First-principles data

CuAlTe2 [R3m], +4.5% uniaxial strain along [1-100] by r2SCAN-L -> volume 28 Å³/atom
TaNbIn [#107] by DFT-PBEsol -> volume 19 Å³/atom
RbKAuP [Ama2] by BEEF-vdW -> volume 32 Å³/atom
LaPdIn₂ [#225] by DFT-PBEsol -> volume 23 Å³/atom [lab value: LaPdIn2 (Cmcm): volume = 23.24 Å³/atom (diffraction)]
Ba₂Y₂LiAg₃ [#107], -0.5% uniaxial strain along [001] by HISS -> volume 30 Å³/atom
LaSeO₃Cl [#11] by DFT-PBEsol -> volume 23 Å³/atom
YMn₂Ga₂C [#123] by hybrid DFT (HSE06) -> volume 15 Å³/atom
TiNb₃Co₄Ni₂Al₂ [#8] by DFT-PBEsol -> volume 13 Å³/atom